Calculated properties

- Lu$_{3}$SbO$_{3}$ (C2/m): DFT (r2SCAN) (remark: doubtful: it includes the strain energy of another functional's geometry) heat of formation -3.1 eV per atom
- MnAl$_{3}$ (P4$_{2}$/mnm), (001) in-plane biaxial strain of +1.6%: MN15-L DOS within ~0.4 eV of E$_{F}$ 0.303 states/eV per atom, DOS spin polarization near E$_{F}$ -22.18 %, largest local magnetic moment (spin contribution) 1.774 μB
- ordered Mg$_{2}$Hf$_{0.5}$Zr$_{0.5}$FeRh$_{4}$ (I4/mmm): DFT-LDA (remark: doubtful: the average over energy may be far from the value at the Fermi level itself, and can even change the other way) DOS within ~0.4 eV of E$_{F}$ 0.455 states/eV per atom, DOS spin polarization near E$_{F}$ -16.80 %
- strontium lanthanum gallate (SrLaGaO$_{4}$) (I4mm), constrained to the SrLaAlO$_{4}$ lattice: hybrid DFT (HSE06) computed direct gap E$_{g}$,dir 4.995 eV, hole effective mass (harmonic mean over directions) 0.811 m0
- Ge (Im-3m): DFT (PBEsol) cell volume per atom 18 Å³ per atom [expt.: Ge (Fd-3m): volume = 22.64 Å³/atom (298 K, diffraction)]
- C$_{17}$H$_{22}$B$_{10}$ (P-1): DFT-LDA (remark: doubtful) hole effective mass (harmonic mean over directions) 4.794 m0
- BaMgZnGa2 (F222): DFT (PBEsol) heat of formation -0.3 eV per atom
- Sc$_{3}$Ru$_{2}$Ga (P4/mmm), (001) in-plane biaxial strain of +2%: DFT (r2SCAN) a-axis length 3.324 Å, unit-cell parameter c 9.495 Å, density 6.437 g/cm^3, average nearest-neighbor distance 2.790 Å, shortest Sc–X distance (X in the first shell) 2.745 Å, maximum first-shell Sc–neighbour separation r$_{max}$ 3.452 Å